1. MnAgCs2S4 (space group I-4, tetragonal): PBE largest atomic moment 1.72 μB, magnetisation 0.10 T, lead of parallel spins over the best other order 12 meV per magnetic atom
2. Zn(OH)2·3H2O (space group Cc, monoclinic): r2SCAN+rVV10 formation energy -1.1 eV per atom
3. K2NaVF6 (space group Fm-3m): r2SCAN+U (remark: the magnetic order is undecided) largest atomic moment 1.53 μB, magnetisation 0.16 T, lead of parallel spins over the best other order 0.0 meV per magnetic atom
4. AsTeCl (space group P6_3mc, hexagonal): HSE06+D3 theoretical least direct gap 1.55 eV, density 5.20 g/cm³
5. SnTi3B4 (space group R-3m, rhombohedral): r²SCAN net magnetic moment 0.0 μB per atom
6. cubic boron monophosphide: r2SCAN+rVV10 volume 12 Å³ per atom [experimental value: volume 11.68 Å³/atom (diffraction)]
7. TcLu2O5 (space group C2/m, monoclinic): r²SCAN density 8.69 g/cm³, cohesive energy 6.72 eV/atom
8. PtNiK2O6 (space group C2/c, monoclinic): r2SCAN+U density 4.92 g/cm³, energy above competing phases 138 meV/atom
9. Ir4ZrCa (space group F-43m, cubic): PBE formation energy -0.6 eV per atom
10. β-MoGe2 (space group I4/mmm): r²SCAN density 8.88 g/cm³, energy above competing phases 47 meV/atom, cohesive energy 4.56 eV/atom, states at Fermi level 0.12 per eV per atom [experimental value: density 8.91 g/cm³ (β, MoSi2 type, calculated from X-ray cell)]
11. ilmenite-type MgSnO3 (space group R-3): PBEsol mean linear thermal expansion at 300 K in the full quasi-harmonic approximation by PBEsol 8.3 10⁻⁶/K, share of the other modes' expansion at 300 K that stiffening modes cancel, by PBEsol 0.0 %
12. Sr2HfReO6 (space group Pmc21): r²SCAN theoretical least direct gap 1.75 eV